When Ge₅C₇ [Cm, no. 8] (-1.2% (001) biaxial strain) is calculated with LDA, the V/N is 10.5 A^3/atom.

We ran PBEsol on tetragonal YNbO4 [I41/a] (at 8 GPa) and found that its V/N is 11.5 A^3/atom. Experiment gives YNbO4 (C2/c) at ambient pressure a volume of 12.22 Å³/atom (diffraction).

When Ba3ZrTi2O9 [Pmm2] (+3% biaxial strain in the (010) plane) is calculated with r2SCAN, the V/N is 14.2 A^3/atom.

When Ni₃CuIn₂ [P3m1, no. 156] is calculated with PBEsol, the V/N is 14.3 A^3/atom.

When Mg6TeSe5 [C2/m] is calculated with PBEsol, the V/N is 21.1 A^3/atom.

When Mg3Zn3S5Se [P1] is calculated with HSE06, the V/N is 21.8 A^3/atom.

We ran HSE06 on Na₂PtS₂ [Immm, no. 71] and found that its V/N is 20.0 A^3/atom.

We ran PET-OMAD-S (machine-learned potential) on Cu₂CdSiSe₂Te₂ [Fmm2, no. 42] (-0.75% (100) biaxial strain) and found that its V/N is 24.4 A^3/atom.

We ran PBEsol on Ta₃NbFe₄Co₄Ga₄ [P4̄3m, no. 215] (-1.5% (111) biaxial strain) and found that its V/N is 12.4 A^3/atom.

When TaRu [P4/mmm, no. 123] (under uniaxial strain of -0.75% in the [001] direction) is calculated with SG4, the V/N is 15.5 A^3/atom. In the lab, unstrained TaRu (P4/mmm) shows a volume of 15.37 Å³/atom (diffraction).

When FeCo₄Ni₄ [I4/mmm, no. 139] is calculated with PET-OMat-S (machine-learned potential), the V/N is 10.9 A^3/atom.

When ScSiGeTaO₈ [I4̄m2, no. 119] (+0.8% (001) biaxial strain) is calculated with r2SCAN, the V/N is 11.0 A^3/atom.

We ran PET-OMAD-S (machine-learned potential) on Ba₂AuIn₇ [P4̄m2, no. 115] and found that its V/N is 28.2 A^3/atom.

We ran WC on cubic perovskite calcium titanate and found that its V/N is 11.4 A^3/atom. In the lab, CaTiO3 (Pnma) shows a volume of 11.18 Å³/atom (diffraction).

When Al2B3As3Sb2 [Imm2] (+1% uniaxial strain along [010]) is calculated with r2SCAN, the V/N is 19.3 A^3/atom.

When PtAg₃Cu₄ [Pmm2, no. 25] (-0.75% (010) biaxial strain) is calculated with SevenNet-0 (machine-learned potential), the V/N is 14.6 A^3/atom.